Formula, Space group, Case, Theory, Poisson's ratio (Hill average), Longitudinal speed of sound in a polycrystal [km/s], Transverse speed of sound in a polycrystal [km/s], Elastic Debye temperature [K], observed
Cu, Fm-3m, -, DFT (PBEsol), 0.340, 5.125, 2.522, 375.2, "Poisson's ratio = 0.34 (fcc, 298 K), longitudinal speed of sound = 5.01 km/s (approximate), transverse speed of sound = 2.325 km/s (polycrystal, 295 K), Debye temperature = 347 K (compiled low-temperature limit)"
orthorhombic PtIrW2, #25, -, DFT (PBEsol), 0.261, 5.374, 3.055, 411.4, -
zinc-blende ZnS, F-43m, -, DFT (PBEsol), 0.307, 5.465, 2.883, 358.1, "Poisson's ratio = 0.29 (sphalerite, CVD material), longitudinal speed of sound = 5.51 km/s (β), transverse speed of sound = 2.56 km/s (sphalerite), Debye temperature = 315 K (cubic, 300 K)"
cubic boron monoarsenide, #216, -, PET-OMAD-S (machine-learned potential), 0.182, 7.289, 4.543, 623.8, "Poisson's ratio = 0.22 (cubic), Debye temperature = 800 K (zincblende)"
fluorite-type barium dichloride, -, -, DFT-LDA, 0.344, 3.889, 1.899, 203.2, -
zinc blende cadmium monosulfide, -, -, PET-OMAD-S (machine-learned potential), 0.374, 4.116, 1.849, 213.1, "CdS (P63mc): Poisson's ratio = 0.38, longitudinal speed of sound = 4.5 km/s (300 K), Debye temperature = 210 K (300 K); CdS (hexagonal, point group 6mm, P63mc): transverse speed of sound = 1800 m/s, or 1.8 km/s (single crystal, shear mode)"
rock salt rubidium chloride, #225, 0.5 GPa, DFT (PBE), 0.291, 3.166, 1.719, 172.3, "RbCl (Fm-3m) at ambient pressure: Debye temperature = 165 K; RbCl (cubic, Fm-3m) at ambient pressure: Poisson's ratio = 0.29 (293 K, polycrystal average from single-crystal data); RbCl (rock salt, Fm-3m) at ambient pressure: longitudinal speed of sound = 3.068 km/s (300 K, Hill average of single-crystal elastic constants, resonance), transverse speed of sound = 1.662 km/s (300 K, Hill average from single-crystal stiffnesses, ultrasonic pulse)"
cubic lithium iodide, #225, -, DFT (PBEsol), 0.228, 3.151, 1.871, 209.1, "Poisson's ratio = 0.264 (single crystal, 300 K), longitudinal speed of sound = 2.844 km/s (NaCl structure, polycrystal, derived from elastic constants and density, VRH average), transverse speed of sound = 1.608 km/s (isotropic speed), Debye temperature = 177 K (NaCl structure, 298 K, from elastic constants, from room-temperature elastic constants)"